## InAlSb₂ (space group P4̄m2), +2.4% uniaxial strain along [001], other dimensions held
DFT (PBE) results
strain energy: 3.891 meV atom⁻¹
uniaxial normal stress (compression negative): 1.511 GPa

## V₆Ni₇Si₁₆ (space group Fm3̄m)
DFT (PBE) results
lattice constant a: 11.29 Å

## NaAlTe₂ (space group I4/mcm), at 1 GPa
DFT (r2SCAN) results
lattice constant a: 8.160 Å
unit-cell parameter c: 6.804 Å
theoretical density: 4.474 g/cm³
mean NN distance: 2.826 Å
mean Al-site bond distance (CN = 4): 2.634 Å
measured: NaAlTe2 (I4/mcm) at ambient pressure: a = 8.31 Å

## WSe₂, isolated sheet, -0.5% biaxial strain in its plane
WC results
hole eff. mass (directional harmonic avg.): 0.431 mₑ

## ZrTi₃O₈ (space group Cmmm)
DFT (PBEsol) results
remark: doubtful: it includes the strain energy of another functional's geometry
E_f: -3.16 eV/atom

## AlCu (space group Imma)
EAM (force field) results
energy relative to the R3̄m ordering: 0.468 meV atom⁻¹

## SnSeO₅ (space group Pnma)
MACE-MPA-0 (machine-learned potential) results
remark: without LO-TO splitting
ω_max(Γ): 877 1/cm

## Sc₃GaN₄ (space group R3̄m), -3.6% biaxial strain in the (0001) plane
MACE-MPA-0+D3(BJ) (machine-learned potential) results
mean atomic volume: 10.1 Å³ per atom

## Na₂MnGeS₄ (space group I4̄2m), -1.2% biaxial strain in the (110) plane
DFT-LDA results
net magnetic moment μ: 0.00 μB per atom

## KCuAs (space group P63/mmc)
DFT (PBEsol) results
mean atomic volume: 24.4 Å³ per atom

## KNaMnO₂ (space group Cccm)
PBE+U results
mean atomic volume: 16.4 Å³ per atom

## Hf3N2O3 (space group Cmcm), -0.75% uniaxial strain along [100]
DFT (PBE) results
hole eff. mass (directional harmonic avg.): 0.916 mₑ

## VSn₂NbS₈ (space group P2/m)
PBE+D3(BJ) results
mean atomic volume: 20.2 Å³ per atom

## Zr₃Ti₃C₂N₄ (space group Cm), +1% uniaxial strain along [010]
r2SCAN+rVV10 results
DOS near EF (about ±0.4 eV): 0.334 states/eV per atom

## ZnTiO3 (space group Pna21), +3% biaxial strain in the (001) plane
PET-OMat-S+D3(BJ) (machine-learned potential) results
strain energy: 14.09 meV atom⁻¹
avg. in-plane stress (+ = tension): 6.779 GPa

## W₂AlN (space group P6₃/mmc), on the lattice of Ti2AlN
PET-OMat-S (machine-learned potential) results
C11: 116.7 GPa
C12: 155.3 GPa
C13: 258.8 GPa
C33: 296.5 GPa
C44: 122.2 GPa